First-principles data

When a sheet of 2H-WTe2 (P63/mmc) (2 layers) is calculated with LDA, the electron affinity is 3.72 eV. We ran AM05 on the Co-Cu compound CoCu (No. 166) and found that its density of states within about 0.2 eV of the Fermi level is 1.024 states/eV per atom, its mean Fermi velocity is 3.307 10⁵ m/s, its spin polarisation near the Fermi level is -65.39 % and its largest spin moment on one atom is 1.560 μB. When Pt3Te2 (I4/mmm) is calculated with rev-vdW-DF2 (remark: doubtful: it includes the strain energy of another functional's geometry), the formation energy is 0.04 eV/atom. When a (100) slab of Pt-Ni compound PtNi₆ (No. 12) (slab thickness = 5.0 Å) is calculated with PBE (remark: doubtful: it includes the strain energy of another functional's geometry), the surface energy is 2.80 J/m2. When WMoS₂Se₂ (No. 8) is calculated with optB88-vdW, the hole mass (harmonic mean over directions) is 0.861 m_e. We ran r²SCAN on the (001) surface of epsilon-FeSi (P213) (8.8 Å film) (remark: doubtful) and found that its work function is 4.61 eV. When a neutral O-site vacancy (VO) in rutile-type ZrO₂ (in the oxygen-rich limit, using a cell of 24 atoms) is calculated with PBEsol (remark: doubtful: it includes the strain energy of another functional's geometry), the formation energy is 6.92 eV. We ran LDA on the hafnium telluride HfTe₂ (No. 164) and found that its density of states within about 0.2 eV of the Fermi level is 0.303 states/eV per atom and its mean Fermi velocity is 5.205 10⁵ m/s. When the CdGeN₂(112̄0) surface (No. 160) (slab thickness = 5.0 Å) is calculated with LDA, the ionization energy is 5.54 eV. When AlGa3O6 (R3) is calculated with PBE+D3 (remark: doubtful: it includes the strain energy of another functional's geometry), the energy of mixing from Al2O3 and Ga2O3 in the R-3 structure is -3.885 meV/atom. We ran r²SCAN on AlN (Fm-3m) and found that its formation energy is -1.53 eV/atom. In the lab, AlN (P63mc) shows a formation enthalpy of -318 kJ/mol (298 K, Kubaschewski thermochemical tables). We ran LDA on a (001) slab of lanthanum yttrium oxide LaYO₃ (No. 12) (slab thickness = 5.7 Å) and found that its calculated smallest direct gap is 3.475 eV. We ran LDA on a free-standing 2D crystal of tungsten sulfide WS₂ and found that its electron affinity is 3.98 eV. When a film, in (110) orientation, of magnesium zinc oxide MgZnO₂ (approx. thickness: 8 Å, orientation: {100} (parent cubic basis)) is calculated with PBEsol, the electron affinity is 3.32 eV. We ran PBE on the Fe-Pd-Co-Ni compound Fe₂PdCo₃Ni₃ (No. 157) and found that its net magnetic moment is 1.39 μB/atom. When the InGaNAs(112̄0) surface (No. 160) (slab thickness = 3.6 Å) is calculated with PBEsol, the surface energy is 0.08 J/m2.